Computed values

formula  space group  theory  heat of formation [eV/atom]  observed
lanthanum monoantimonide  P-6m2  r2SCAN  -1.3  LaSb (Fm-3m): formation enthalpy -261.1 kJ/mol (300 K, direct-reaction isoperibol calorimetry)
La6Cu7ScO14  R-3  r2SCAN  -2.5  -
Hf3Ta7C6  R-3m  r2SCAN  -0.8  -
Sn5Te7  C2/m  r2SCAN+rVV10  -0.2  -
Ba3SrSc2Ta2O12  Pn-3m  HSEsol  -3.4  -
LiNi4O5  I4/m  r2SCAN  -1.3  -
HoCo2CuB2  Cmmm  r2SCAN  -0.3  -
strontium metavanadate  C2/m  r2SCAN  -2.8  -
NiMn4N5  I4/m  r2SCAN  -0.4  -
CdZnSeS  R3m  r2SCAN  -0.8  -
Zn4SnS6  C222  HSEsol  -0.8  -
chalcopyrite CuBTe2  -  HSE06+D3  0.1  -